At the PET-OMat-S (machine-learned potential) level, BaPbV2O6 (P-6m2, #187) (remark: without LO-TO splitting) shows a highest zone-center phonon frequency of 648 cm⁻¹.
Measurements on RbH (Fm-3m) find an optical gap of 4.91 eV (at an unstated temperature, by optical transmission). At the PBEsol level, NaCl-type rubidium hydride shows a computed band gap of 2.7 eV.
At the PBE level, a 2D sheet of Zn2NBr (+2% biaxial strain in its plane) shows a mean distance to the nearest neighbour of 2.121 Å, a height between the outermost atoms of 3.624 Å, a shortest distance from Zn to its first shell of neighbours of 1.905 Å and a longest distance from Zn to its first shell of neighbours of 2.090 Å.
At the SevenNet-0 (machine-learned potential) level, Ca2MnVO6 (P4/mmm, #123) (remark: without LO-TO splitting) shows a highest zone-center phonon frequency of 562 cm⁻¹.